crystal; space group; lab value; functional; result
rhombohedral divanadium trioxide; -; formation enthalpy -1219 kJ/mol, or -2.526 eV/atom (298 K, Kubaschewski thermochemical tables); r2SCAN+D3; heat of formation -2.66 eV/atom
CsB₃O₅ (caesium triborate); P2₁2₁2₁; volume 13.49 Å³/atom (diffraction); r²SCAN; mean atomic volume 13.7 Å3/atom
CsLaP₄O₁₂; P2₁; -; optB86b-vdW; "cell parameter a 7.242 angstrom; unit-cell parameter b 9.318 angstrom; c-axis lattice parameter 8.838 angstrom; angle β between lattice vectors a and c 99.39 deg"
pyrophanite (manganese metatitanate); -; -; LAK; computed lowest direct bandgap 2.22 eV